When orthorhombic Ca4TeSeF4 (Cmmm, no. 65) ((001) plane strained biaxially by +2%) is calculated with HSE, the calculated band gap is 2.83 eV.
We ran evGW@r2SCAN on Mg4SSe3 (R3m) and found that its calculated band gap is 4.87 eV.
When H3F2 (P1) (at 6 GPa) is calculated with r2SCAN+D3(BJ), the calculated band gap is 9.53 eV.
We ran SCAN0 on bct Si (I4/mmm, no. 139) (uniaxial strain ∥ [001]: +1.5%, transverse dimensions constant) and found that its calculated band gap is 1.53 eV. In experiments on unstrained Si (diamond cubic, Fd-3m), the band gap is 1.1 eV.
We ran r2SCAN+D4 on orthorhombic ordered CdSe0.25Te0.75 (Pmm2, no. 25) and found that its calculated band gap is 1.02 eV.
When tetragonal GaRh2Ti (I4/mmm, no. 139) is calculated with HISS, the calculated band gap is 0.00 eV.
We ran r2SCAN+rVV10 on CdMgSn (P4/nmm) and found that its calculated band gap is 0.00 eV.
When tetragonal Ga2Ag4La (I4/mmm, no. 139) is calculated with HSE, the calculated band gap is 0.00 eV.